Simulation summary

Compound	Space group	System	Theory	Remark	Result	measured
NbOBrI	-	ultrathin sheet, -0.75% biaxial strain in its plane	LAK	-	conduction-band effective mass 0.58 mₑ	-
NdRh3C (neodymium rhodium carbide)	Pm-3m, #221	+1.5% biaxial strain in the (001) plane	revPBE	-	volume per atom 15.5 Å³ per atom	-
NbNiSi (niobium nickel silicide)	F-43m, #216	-2.25% biaxial strain in the (111) plane	SevenNet-0 (machine-learned potential)	-	energy difference ΔE with respect to the unstrained lattice 5.168 meV per atom; average in-plane normal stress (+ tensile, − compressive) -2.653 GPa	-
HfWV2S8 (hafnium tungsten vanadium sulfide)	P2/m, #10	-	DFT-LDA	-	volume per atom 16.9 Å³ per atom	-
Ir2Co3Si10 (iridium cobalt silicide)	R-3m, #166	-	r2SCAN meta-GGA	-	volume per atom 13.6 Å³ per atom	-
Co2Ag2In3Al3 intermetallic	Pm, #6	-1.5% biaxial strain in the (001) plane	DFT (PBEsol)	-	volume per atom 17.2 Å³ per atom	-
B8N7P	Pm	-0.8% uniaxial strain along [010]	DFT (PBEsol)	-	longest P–X distance (X = first-shell neighbor) 1.844 Å; average strain perpendicular to the loading direction 0.100 %	-
LaLuF6 (lanthanum lutetium fluoride)	P2/m, #10	-	DFT (PBE)	-	formation energy from the elements -4.08 eV per atom	-
Al2NP	P-6m2, #187	-	DFT-LDA	-	conduction-band effective mass 0.15 mₑ	-
BeCaO2 (beryllium calcium oxide)	I-42d, #122	-	vdW-DF-cx	-	directionally averaged hole effective mass (harmonic mean) 1.335 mₑ	-
alpha-quartz BeF2	-	+1.5% biaxial strain in the (0001) plane, other dimensions held	WC	-	computed minimum vertical band gap 8.552 eV	-
NiSnSe (nickel tin selenide)	P2_13, #198	-3% biaxial strain in the (111) plane, other dimensions held	DFT (PBE)	-	⟨d_NN⟩ 2.438 Å; minimum first-shell distance around Ni 2.372 Å; longest Ni–X distance (X = first-shell neighbor) 2.576 Å	-
Zn5Se2Te3	Cm, #8	-	SevenNet-0 (machine-learned potential)	-	formation energy from the elements -0.57 eV per atom	-
CdMn3Se4	P3m1	-	DFT (PBE)	-	highest spin moment of any atom 4.290 μB	-
NaFe2O3	P-3m1	+1.5% uniaxial strain along [1-100]	DFT (PBE)	not the ground state	volume per atom 10.8 Å³ per atom	unstrained NaFe2O3 (P-3m1): volume = 10.42 Å³/atom (diffraction)
MnMoCN	P-6m2, #187	-	SevenNet-0 (machine-learned potential)	without LO-TO splitting	maximum zone-center phonon frequency (no LO-TO splitting) 650 cm-1	-